First-principles data

| Compound | Space group | System | Method | Remark | Result | measured |
|---|---|---|---|---|---|---|
| MnI2 (manganese(II) iodide) | - | ultrathin sheet, on the lattice of CrI2 | DFT-HSE06 | - | largest atomic spin magnetic moment 4.541 μ_B | - |
| InSn | #194 | -1% biaxial strain in the (11-20) plane | MACE-MPA-0 (machine-learned potential) | - | volume 29.6 Å³ per atom | - |
| 2H-SiC | P63mc | -1.5% uniaxial strain along [11-20] | SevenNet-l3i5 (machine-learned potential) | - | min. optical phonon freq. at Γ (imag. as negative) 235.4 1/cm | - |
| MgPbO2 | #129 | - | PET-OMAD-S (machine-learned potential) | - | volume 17.8 Å³ per atom | - |
| Li8PbO6 | R-3 | -1% biaxial strain in the (11-20) plane | DFT-PBEsol | - | volume 9.1 Å³ per atom | unstrained Li8PbO6 (R-3): volume 9.24 Å³/atom (diffraction) |
| KSr2AsBr2 | #187 | - | DFT-PBEsol | - | ΔH_f -1.62 eV per atom | - |
| Mg5ZnO6 | #10 | - | DFT-PBE | - | ΔH_f -2.49 eV per atom | - |
| Pt4GeSi3 | #6 | - | SevenNet-l3i5 (machine-learned potential) | - | min. optical phonon freq. at Γ (imag. as negative) -33.93 1/cm | - |
| HfMo2TiO8 | #10 | +1% uniaxial strain along [001] | DFT-r2SCAN | - | largest O–ligand distance in the first coordination shell 2.098 Å; mean strain normal to the load axis -0.383 % | - |
| HfVPtSe6 | #156 | - | PBE+D3(BJ) | - | volume 21.4 Å³ per atom | - |
| In2Ga4Se3S3 | - | ultrathin sheet, +6% uniaxial strain along a shortest lattice vector | DFT-PBE | - | hole effective mass (harmonic mean over directions) 3.159 m0 | - |
| WMo2S4Se2 | Cm | +0.75% uniaxial strain along [010] | PBE+D3(BJ) | - | volume 18.2 Å³ per atom | - |
| KAlSiO4 | P31c | - | DFT-r2SCAN | - | effective mass of electrons 0.50 m0 | - |
| V2O5 (vanadium pentoxide) | - | ultrathin sheet, +1.5% uniaxial strain along a shortest lattice vector | DFT-HSE06 | - | conduction band minimum below the vacuum level 6.26 eV | - |
| MoZr2VN4 | P4mm | on the lattice of HfZr2VN4 | DFT-PBE | - | average DOS within approximately ±0.2 eV of the Fermi level 0.642 states/eV per atom; near-E_F spin polarization 14.57 %; largest atomic spin magnetic moment 1.457 μ_B | - |
| Sn2ZrGeO8 | #25 | - | DFT-PBE | doubtful | mean nearest-neighbour (NN) spacing 1.992 Å; length of lattice vector a 3.392 Å; average of the 4 shortest interatomic distances from the Sn site 2.021 Å | - |
| Pt3Cd3Pb2 | Pmm2 | - | SCAN | - | calculated band gap 0.00 eV | - |
| ScInAl2N4 | #39 | - | DFT-PBE | - | volume 12.8 Å³ per atom | - |
| Se3Cl2 | #14 | +1.2% uniaxial strain along [100] | PBEsol+D3(BJ) | - | calculated band gap 1.54 eV | - |
| Ga2AsBi | #115 | -0.75% biaxial strain in the (110) plane | AM05 | - | min. optical phonon freq. at Γ (imag. as negative) 46.13 1/cm | - |
| Cd5SSe4 | R3m | +1% biaxial strain in the (001) plane | DFT-PBE | - | hole effective mass (harmonic mean over directions) 0.181 m0 | - |
| Sc3In2N5 | #12 | - | PET-OMAD-S (machine-learned potential) | - | min. optical phonon freq. at Γ (imag. as negative) 130.4 1/cm | - |
| Ni3Sn2Bi2 | #8 | -1% biaxial strain in the (010) plane | MACE-MPA-0 (machine-learned potential) | - | E(ε) − E(0) 1.378 meV atom⁻¹; average in-plane stress (tensile positive) -1.139 GPa | - |
| KNaAl2Te4 | #97 | - | DFT-r2SCAN | - | K_0 22 GPa | - |